Q: What does SevenNet-l3i5 (machine-learned potential) give for tantalum niobium carbide (Ta4Nb2C3) (space group P31m, trigonal)?
A: The elastic stiffness coefficient c44 is 81.94 GPa, the ν_VRH is 0.333, the polycrystalline longitudinal sound velocity is 5.477 km/s, the aggregate shear-wave velocity VS is 2.741 km/s and the Debye temperature from elastic constants is 378.6 K.

Q: What does PBEsol give for intermetallic LiZrRuBi (space group F-43m, cubic)?
A: The elastic stiffness coefficient c44 is 72.03 GPa, the ν_VRH is 0.307, the polycrystalline longitudinal sound velocity is 4.607 km/s, the aggregate shear-wave velocity VS is 2.429 km/s and the Debye temperature from elastic constants is 313.9 K.

Q: What does PET-OMAD-S (machine-learned potential) give for intermetallic YPt2Cu (space group I4/mmm, tetragonal)?
A: The elastic stiffness coefficient c44 is 55.46 GPa, the ν_VRH is 0.367, the polycrystalline longitudinal sound velocity is 3.922 km/s, the aggregate shear-wave velocity VS is 1.798 km/s and the Debye temperature from elastic constants is 237.0 K.

Q: What does PET-OMat-S (machine-learned potential) give for intermetallic Ca2CoPt3 (space group R-3m, rhombohedral) (remark: not the ground state)?
A: The elastic stiffness coefficient c44 is 39.49 GPa, the ν_VRH is 0.292, the polycrystalline longitudinal sound velocity is 4.088 km/s, the aggregate shear-wave velocity VS is 2.215 km/s and the Debye temperature from elastic constants is 280.9 K.

Task: estimate the PET-OMat-S+D3(BJ) (machine-learned potential) result for Ag2TeI6 (space group R-3, rhombohedral).
Answer: elastic stiffness coefficient c44 7.12 GPa and ν_VRH 0.305

Q: What does PET-OMAD-S (machine-learned potential) give for intermetallic Mg2ScPd3 (space group P4/mmm, tetragonal)?
A: The elastic stiffness coefficient c44 is 52.56 GPa and the ν_VRH is 0.369.

Task: estimate the PET-OMat-S (machine-learned potential) result for strontium magnesium selenide (Sr2MgSe3) (space group P-3m1, trigonal).
Answer: elastic stiffness coefficient c44 30.13 GPa, ν_VRH 0.269, polycrystalline longitudinal sound velocity 4.245 km/s, aggregate shear-wave velocity VS 2.386 km/s and Debye temperature from elastic constants 261.6 K

Task: estimate the PET-OMat-S (machine-learned potential) result for intermetallic Ag3Cu2In (space group P-6m2, hexagonal).
Answer: elastic stiffness coefficient c44 32.01 GPa, ν_VRH 0.356, polycrystalline longitudinal sound velocity 3.632 km/s, aggregate shear-wave velocity VS 1.716 km/s and Debye temperature from elastic constants 223.8 K

Task: estimate the SevenNet-0 (machine-learned potential) result for silver zinc titanium sulfide (Ag2ZnTiS4) (space group I-4, tetragonal).
Answer: elastic stiffness coefficient c44 18.03 GPa, ν_VRH 0.375, polycrystalline longitudinal sound velocity 4.016 km/s, aggregate shear-wave velocity VS 1.794 km/s and Debye temperature from elastic constants 213.8 K

Task: estimate the PET-MAD-S 1.6 (machine-learned potential) result for CaZn2Si (space group R-3m).
Answer: elastic stiffness coefficient c44 31.53 GPa, ν_VRH 0.231, polycrystalline longitudinal sound velocity 4.837 km/s, aggregate shear-wave velocity VS 2.860 km/s and Debye temperature from elastic constants 348.6 K

Task: estimate the PET-OMat-S (machine-learned potential) result for PdPt2Bi2 (space group R-3m).
Answer: elastic stiffness coefficient c44 35.61 GPa, ν_VRH 0.402, polycrystalline longitudinal sound velocity 3.153 km/s, aggregate shear-wave velocity VS 1.274 km/s and Debye temperature from elastic constants 153.5 K

Task: estimate the EAM (force field) result for Mo4Ni3 (space group P6/mmm).
Answer: elastic stiffness coefficient c44 57.76 GPa, ν_VRH 0.292, polycrystalline longitudinal sound velocity 5.431 km/s, aggregate shear-wave velocity VS 2.941 km/s and Debye temperature from elastic constants 403.9 K

Q: What does PET-MAD-S 1.6 (machine-learned potential) give for copper cadmium iodide (Cu2CdI4) (space group I-42m, tetragonal)?
A: The elastic stiffness coefficient c44 is 12.81 GPa, the ν_VRH is 0.306, the polycrystalline longitudinal sound velocity is 2.539 km/s, the aggregate shear-wave velocity VS is 1.343 km/s and the Debye temperature from elastic constants is 139.4 K.

Q: What does SevenNet-0 (machine-learned potential) give for calcium gold copper phosphide (Ca2AuCuP2) (space group P-6m2, hexagonal)?
A: The elastic stiffness coefficient c44 is 19.30 GPa, the ν_VRH is 0.364, the polycrystalline longitudinal sound velocity is 4.372 km/s, the aggregate shear-wave velocity VS is 2.019 km/s and the Debye temperature from elastic constants is 249.7 K.

Q: What does SevenNet-l3i5 (machine-learned potential) give for NaBSiS4 (space group I-4, tetragonal)?
A: The elastic stiffness coefficient c44 is 21.20 GPa, the ν_VRH is 0.308, the polycrystalline longitudinal sound velocity is 5.481 km/s, the aggregate shear-wave velocity VS is 2.887 km/s and the Debye temperature from elastic constants is 351.7 K.

Q: What does Stillinger-Weber (force field) give for HgZn3S3Se (space group P3m1)?
A: The elastic stiffness coefficient c44 is 26.84 GPa, the ν_VRH is 0.338, the polycrystalline longitudinal sound velocity is 4.727 km/s, the aggregate shear-wave velocity VS is 2.336 km/s and the Debye temperature from elastic constants is 279.0 K.

When RuAl (Pm-3m) is measured, the Poisson's ratio is 0.28 (polycrystal, experimental column of Table 8).
Task: estimate the LDA result for B2 ruthenium aluminide.
Answer: elastic stiffness coefficient c44 141.6 GPa, ν_VRH 0.281, polycrystalline longitudinal sound velocity 6.901 km/s, aggregate shear-wave velocity VS 3.812 km/s and Debye temperature from elastic constants 539.2 K

Q: What does PBEsol give for lanthanum scandium gallium nitride (LaSc3GaN5) (space group R3m, rhombohedral)?
A: The elastic stiffness coefficient c44 is 75.03 GPa, the ν_VRH is 0.313, the polycrystalline longitudinal sound velocity is 7.101 km/s, the aggregate shear-wave velocity VS is 3.705 km/s and the Debye temperature from elastic constants is 539.6 K.

Task: estimate the PET-MAD-S 1.6 (machine-learned potential) result for Rb2LuScS4 (space group P-3m1).
Answer: elastic stiffness coefficient c44 25.98 GPa, ν_VRH 0.256, polycrystalline longitudinal sound velocity 4.535 km/s, aggregate shear-wave velocity VS 2.598 km/s and Debye temperature from elastic constants 293.2 K

Task: estimate the MACE-MPA-0 (machine-learned potential) result for intermetallic Ir2InPb (space group P4/mmm, tetragonal).
Answer: elastic stiffness coefficient c44 2.36 GPa, ν_VRH 0.456, polycrystalline longitudinal sound velocity 3.226 km/s, aggregate shear-wave velocity VS 0.920 km/s and Debye temperature from elastic constants 118.6 K

Task: estimate the SevenNet-0 (machine-learned potential) result for strontium gallium oxide (Sr2GaO4) (space group I4/mmm, tetragonal).
Answer: elastic stiffness coefficient c44 41.47 GPa, ν_VRH 0.329, polycrystalline longitudinal sound velocity 5.641 km/s, aggregate shear-wave velocity VS 2.845 km/s and Debye temperature from elastic constants 393.7 K

Q: What does PET-OMAD-S (machine-learned potential) give for intermetallic SrIr3Ga2 (space group P6/mmm, hexagonal)?
A: The elastic stiffness coefficient c44 is 82.91 GPa, the ν_VRH is 0.295, the polycrystalline longitudinal sound velocity is 4.567 km/s, the aggregate shear-wave velocity VS is 2.462 km/s and the Debye temperature from elastic constants is 315.9 K.

Q: What does PET-MAD-S 1.6 (machine-learned potential) give for intermetallic ScRhGa (space group P-6m2, hexagonal)?
A: The elastic stiffness coefficient c44 is 35.94 GPa, the ν_VRH is 0.350, the polycrystalline longitudinal sound velocity is 4.922 km/s, the aggregate shear-wave velocity VS is 2.362 km/s and the Debye temperature from elastic constants is 309.6 K.

Q: What does PET-OMat-S (machine-learned potential) give for zirconium ruthenium zinc germanide (ZrRu4Zn2Ge) (space group P4/mmm, tetragonal)?
A: The elastic stiffness coefficient c44 is 92.64 GPa, the ν_VRH is 0.310, the polycrystalline longitudinal sound velocity is 5.467 km/s, the aggregate shear-wave velocity VS is 2.868 km/s and the Debye temperature from elastic constants is 390.1 K.